Computed values

r2SCAN+rVV10 predicts that AlCrO4H2 [P-3m1] has a theoretical band gap of 3.3 eV.
r2SCAN predicts that SnSbAs2 [R-3m] has a bulk modulus of 72 GPa.
r2SCAN predicts that EuLuAl2O6 [Pmc21] has a bulk modulus of 210 GPa.
HSE06 predicts that CsNaO [P4/nmm] has a net magnetic moment of 0.0 μB per atom.
HSE06 predicts that AgScSe<sub>2</sub> [R3m] has a theoretical least direct gap of 2.41 eV.
r2SCAN predicts that YMnGa [P63/mmc] has a volume of 21 Å³ per atom.
r2SCAN+U gives F<sub>15</sub>Tc<sub>2</sub>V<sub>3</sub> [P1] a density of 4.06 g/cm³.
r2SCANh gives dialuminum triselenide [Cc] a formation energy of -1.0 eV per atom. Experimentally, it has a formation enthalpy of -569 kJ/mol, or -1.18 eV/atom (298 K, thermochemical tables).
r2SCAN+rVV10 predicts that Rb2CoO2 [I4/mmm] has a formation energy of -1.3 eV per atom.
r2SCAN+U+rVV10 gives CrO<sub>6</sub>RuSr<sub>2</sub> [R-3] a formation energy of -2.5 eV per atom.
HSE06 gives SnReF₈ [P4/mmm] a formation energy of -2.3 eV per atom.
r2SCAN gives CoH<sub>6</sub>Sc [F-43m] a net magnetic moment of 0.0 μB per atom.
PBE gives L12 Ni<sub>3</sub>Pt a net magnetic moment of 0.6 μB per atom. Measurements on it find a saturation moment per atom of 0.415 μB (Cu3Au type, 0 K, ordered state).
r2SCAN predicts that Rb3Zr2F11 [I4/mmm] has a density of 3.38 g/cm³, an energy above competing phases of 56 meV/atom and a cohesive energy of 5.15 eV/atom.
r2SCAN+rVV10 gives As<sub>2</sub>FMnTa [Ima2] a formation energy of -1.0 eV per atom.
r2SCAN+rVV10 predicts that NbF4 [I4/mmm] has a density of 4.29 g/cm³, an energy above competing phases of 21 meV/atom and a cohesive energy of 5.31 eV/atom. When NbF4 (I4/mmm) is measured, the density is 4.13 g/cm³ (tetragonal, X-ray density).
r2SCAN predicts that Eu<sub>2</sub>InPt<sub>2</sub> [C2/c] has a net magnetic moment of 2.8 μB per atom.
r2SCAN gives vanadium difluoride [P4<sub>2</sub>/mnm] a net magnetic moment of 0.0 μB per atom.
r2SCAN+U predicts that FeMo<sub>2</sub>O<sub>7</sub> [P-1] has a density of 3.11 g/cm³.
r2SCAN gives titanium diphosphide [Pnma] (NM calculation) a bulk modulus of 137 GPa.
r2SCAN+D4 gives ordered Bi<sub>2</sub>Te<sub>1.5</sub>S<sub>1.5</sub> [R3m] a volume of 31 Å³ per atom.
r2SCAN gives Cl<sub>2</sub>Cu<sub>5</sub>Fe<sub>3</sub>Se<sub>6</sub> [I-43m] a formation energy of -0.4 eV per atom.
HSE06 gives CdNa<sub>2</sub>S<sub>2</sub> [P2/m] a theoretical band gap of 2.5 eV.
r2SCAN predicts that As<sub>2</sub>BaIr<sub>3</sub> [P6/mmm] has a net magnetic moment of 0.0 μB per atom.
PBE gives Cs<sub>5</sub>GdO<sub>4</sub> [I-4] a net magnetic moment of 0.7 μB per atom.
r2SCAN predicts that BiF<sub>4</sub>K [P4/mmm] has a density of 5.48 g/cm³, an energy above competing phases of 23 meV/atom and a cohesive energy of 3.88 eV/atom.
rev-vdW-DF2 predicts that Lu3SeI7 [P3m1] has a net magnetic moment of 0.0 μB per atom.
r2SCAN gives AsIMg<sub>2</sub> [R-3m] a formation energy of -0.9 eV per atom.
r2SCAN+U gives barium iron tantalate [Fm-3m] a formation energy of -3.0 eV per atom.
r2SCAN gives Ni<sub>2</sub>Sn<sub>2</sub>Sr [I4/mmm] a formation energy of -0.4 eV per atom.
r2SCAN+rVV10 gives F<sub>6</sub>SnTl<sub>2</sub> [P-3m1] a volume of 16 Å³ per atom.
r2SCAN predicts that MoSi<sub>3</sub>Zr<sub>4</sub> [I4/mcm] has a volume of 18 Å³ per atom.